First-principles data

Within DFT (PBEsol), zirconium on the scandium site (site 1 of 2) in monoclinic GaSc₄YN₆ in P2/m, No. 10 (doped with 12.5% zirconium) is found to have a lattice constant a of 5.538 Å, a lattice constant b of 3.185 Å, a lattice constant c of 7.869 Å, a mean distance from the doped site to its 6 nearest neighbours of 2.222 Å and a change in volume per atom of 0.558 %. A (112̄0)-oriented surface of rhombohedral CoRh in R3̄m, No. 166 (5.3 Å thick film) was studied in CHGNet 0.3.0 (machine-learned potential), where its surface energy equals 1.77 J/m2. Within PET-OMat-S (machine-learned potential), neutral antisite germanium on the titanium sublattice in monoclinic ordered TiSi₀.₅Ge₀.₅ in P2/m, No. 10 (biaxial ε∥ = +1.5%, (001) plane in the ordered lattice's basis, cell size 24 atoms, μi at pure-element values) is found to have a formation energy of 1.79 eV. A (110)-oriented surface of cubic PbInPtNa in F4̄3m, No. 216 (7.3 Å thick film) was studied in DFT (PBE), where its density of states within about 0.2 eV of the Fermi level equals 0.486 states/eV per atom. Lanthanum on the calcium site in tetragonal Li₂Ca in I4₁/amd, No. 141 (1 of 8 replaced) was studied in PBEsol+D3(BJ) (remark: doubtful: it includes the strain energy of another functional's geometry), where its substitution energy equals 0.74 eV. A neutral vacant strontium site in tetragonal SnHfSr₂O₆ in I4/m, No. 87 (30-atom host supercell, chemical potentials taken from the elemental phases) was studied in MACE-MPA-0+D3(BJ) (machine-learned potential), where its formation energy equals 8.76 eV. Within DFT (PBE), a (110)-oriented surface of rock-salt BiSc (14.7 Å thick film) (remark: doubtful: it includes the strain energy of another functional's geometry) is found to have a surface energy of 0.86 J/m2. A neutral P vacancy (site 1 of 3) in a sheet of SiP (36-atom cell) was studied in PBE+D4 (remark: doubtful: the k-mesh, or the interpolation on it, may be too coarse), where its work function equals 5.05 eV. Within DFT (PBE), the (0001) surface of Fe3Sn in P63/mmc (6.4 Å film) is found to have a density of states within about 0.2 eV of the Fermi level of 0.616 states/eV per atom, a spin polarisation near the Fermi level of -17.15 % and a largest spin moment on one atom of 2.326 μB. Within DFT (PBEsol), a neutral F interstitial in Ga5AlP3As3 in Pm (24-atom cell, from the pure elements) is found to have a formation energy of -2.04 eV. A (112̄0)-oriented surface of rhombohedral BiTlSeTe in R3m, No. 160 (4.4 Å thick film) was studied in DFT (PBEsol), where its electron affinity equals 3.57 eV. Within DFT (PBE), a 2D sheet of Sc₃SbAs₂Se₃Te₆ (remark: doubtful: the cell and its end members may not have kept one structure) is found to have an energy of mixing from ScSbSeTe2 and ScAsSeTe2 as such sheets of -1.493 meV/atom. monoclinic MoW₂GeSi₅ in Cm, No. 8 was studied in DFT (PBEsol), where its volume equals 13.6 Å³/atom. Within rigid-ion Morse (force field), cubic BaTiO3 in Pm-3m is found to have a volume of 12.8 Å³/atom. In the lab, it shows a volume of 13.14 Å³/atom (298 K, diffraction). Within DFT-LDA, a neutral C vacancy (site 1 of 2) in C in C2/m (36-atom cell, from the pure elements) (remark: doubtful: it includes the strain energy of another functional's geometry) is found to have a formation energy of 8.35 eV. A (100)-oriented surface of theta-Al₂O₃ (17.4 Å thick film) was studied in DFT (PBE), where its ionization potential equals 6.82 eV. Within SevenNet-l3i5 (machine-learned potential), a (110)-oriented surface of half-Heusler NiScSb (19.2 Å thick film) is found to have a surface energy of 1.23 J/m2. The (100) surface of Ti2W3 in C2/m (19.3 Å film) was studied in EAM (force field), where its surface energy equals 2.69 J/m2. Within HSE06@PBE, a 2D sheet of rhombohedral WSTe in R3m, No. 160 (2-layer) is found to have a computed smallest direct gap of 1.070 eV. Within DFT-LDA, Ge substituting for Al (next to 9 Al and 5 Ru) in Ru2Al3 in I4/mmm (1 in 15) (remark: doubtful: it includes the strain energy of another functional's geometry) is found to have a substitution energy of 0.43 eV. Within DFT (PBEsol), a (010)-oriented surface of monoclinic Be₄Mg₂P₃N in Cm, No. 8 (3.5 Å thick film) is found to have a mean distance to the nearest neighbour of 1.962 Å, a distance between the film's outermost nuclei of 3.012 Å and a shortest distance between two atoms of 1.622 Å. Within PBE0+D3(BJ), trigonal WPN in P3m1, No. 156 is found to have a computed band gap of 1.64 eV. Within PET-OMat-S (machine-learned potential), a neutral vacant tellurium site (site 6 of 7) in trigonal GeBiSb₃Te₇ in P3m1, No. 156 (36-atom host supercell, chemical potentials taken from the elemental phases) (remark: doubtful: it includes the strain energy of another functional's geometry) is found to have a formation energy of 1.48 eV. CdAg in P-6m2 was studied in MACE-MPA-0 (machine-learned potential), where its formation energy equals -0.05 eV/atom. Experiment gives Ag0.5Cd0.5 (alloy, Pm-3m) a formation enthalpy of -7.74 kJ/mol (304 K, liquid tin solution calorimetry). Within DFT (PBEsol), a (112̄0)-oriented surface of trigonal ordered Hg₀.₂₅Zn₀.₇₅S in P3m1, No. 156 (7.7 Å thick film) is found to have a mean distance to the nearest neighbour of 2.296 Å, a distance between the film's outermost nuclei of 6.650 Å and a shortest distance between two atoms of 2.233 Å. Within MACE-MPA-0 (machine-learned potential), a (100)-oriented surface of monoclinic Ni₃Pd₂ in C2/m, No. 12 (11.2 Å thick film) is found to have a surface energy of 1.98 J/m2. trigonal Sn₂TiSiO₈ in P3m1, No. 156 was studied in r2SCAN meta-GGA (remark: doubtful: it includes the strain energy of another functional's geometry), where its formation energy equals -2.23 eV/atom. Within DFT-LDA, monoclinic PtPdGeSi in Cm, No. 8 is found to have a formation energy of -0.61 eV/atom. Within PW91, a (112̄0)-oriented film of TiS (~11 Å thick, outermost S replaced by Se) is found to have a work function of 3.77 eV. cubic AuLa in Pm3̄m, No. 221 was studied in RPBE, where its density of states within about 0.2 eV of the Fermi level equals 0.927 states/eV per atom and its mean Fermi velocity equals 5.670 10⁵ m/s. Within DFT (PBE), a (101)-oriented surface of tetragonal YOCl in P4/nmm, No. 129 (9.9 Å thick film) (remark: doubtful: it includes the strain energy of another functional's geometry) is found to have a surface energy of 0.58 J/m2. Within DFT (PBE), the (100) surface of WMo in Cmmm (6.3 Å film) is found to have a work function of 3.36 eV.